- trigonal ordered GaSe0.75S0.25 (space group P3m1, no. 156): PBE+D3(BJ) (remark: without LO-TO splitting) highest Γ-point phonon frequency 324 cm^-1 [measured: GaSe0.75S0.25 (alloy, P-6m2): highest zone-centre phonon 324.9 cm⁻¹ (300 K, Raman scattering)]
- BaTaO3 (space group Pm-3m): DFT (LDA) mean atomic volume 13.2 Å³ per atom